Computed values

optB88-vdW gives PbSnTe₂ (R3m) (-2.4% [11̄00] uniaxial strain) a computed band gap Eg of 0.17 eV.
r2SCAN+SOC predicts that Mg₂HfIn (C2/m) has a computed band gap Eg of 0.00 eV.
GGA-PBEsol gives Mn₅Si (Cmmm) (P = 4 GPa) (remark: without LO-TO splitting) an ω_max(Γ) of 401 1/cm.
HSE06 hybrid DFT predicts that La₃Tl₃S₃TeSe₂ (Cm) (strained +1.8% in shear between [100] and [010]) has a computed band gap Eg of 2.40 eV.
GGA-PBEsol predicts that AgGaTeS (I2₁2₁2₁) has a CBM effective mass of 0.08 m_0.
r2SCAN+SOC gives SnGe₄Si₇ (P3m1) a ΔHf of 0.06 eV/atom.
When unstrained GaAs (F-43m) is measured, the volume is 22.59 Å³/atom (diffraction). DFT-LDA gives GaAs (+3.6% [111] uniaxial strain) an atomic volume of 23.0 A^3/atom.
Experimentally, unstrained GaSb (F-43m) has a thermal conductivity of 40 W/(m K) (300 K) and a thermal conductivity of 32 W/(m K). Experimentally, unstrained GaSb (cubic, F-43m) has a thermal conductivity of 0.33 W/(cm K), or 33 W/(m K) (300 K). r2SCAN meta-GGA predicts that GaSb (-1% isotropic strain within the (001) plane) has an average κL at 300 K of 38.19 W m-1 K-1, a basal-plane (⊥ c) lattice thermal conductivity at T = 300 K of 37.94 W m-1 K-1, a κL,c(300 K) of 38.70 W m-1 K-1 and a mean κ_lat of the monoisotopic crystal at T = 300 K of 39.21 W m-1 K-1.
HSE06 hybrid DFT gives IrRh2Zn (Cmmm) a mean density of states in a window of roughly ±0.2 eV centred on EF of 0.538 states/eV per atom and an average Fermi velocity of 6.409 10⁵ m/s.
HSE06 hybrid DFT gives BaSrMgAs₂ (Cmc2₁) (P = 0.5 GPa) a computed band gap Eg of 1.52 eV.
HSE06 hybrid DFT predicts that Ca₂CuN₂ (I4/mmm) has a computed band gap Eg of 0.00 eV.
rVV10 gives Ag₂Au₂TeSe (Cmm2) a ΔHf of -0.01 eV/atom.
rev-vdW-DF2 gives Cs₃Au₃P₂ (R3̄m) (+2.25% [112̄0] uniaxial strain) a strain energy of 0.841 meV per atom and a σ_uniaxial (tensile > 0) of 0.366 GPa.
GGA-PBEsol gives Fe2Pt3 (I4/mmm) (on the lattice of Fe2Ni3) (remark: without LO-TO splitting) an ω_max(Γ) of 406 1/cm.
rVV10 predicts that HfZrSnS6 (Cm) has a hole effective mass (harmonic mean over directions) of 0.649 m_0, a Hill shear modulus of 20.90 GPa, an E_Hill of 52.65 GPa, a Γ-point frequency of the computational cell's topmost phonon branch of 318.8 1/cm, a formation energy referenced to the C2/m phases of Zr₂SnS₆ and Hf₂SnS₆ of 0.157 meV per atom and a Voigt-Reuss-Hill Poisson ratio ν_VRH of 0.259.
GGA-PBEsol gives K₃InNb₂O₈ (P3̄m1) an average ε∞ of 3.325 and an orientationally averaged refractive index in the long-wavelength limit of 1.823.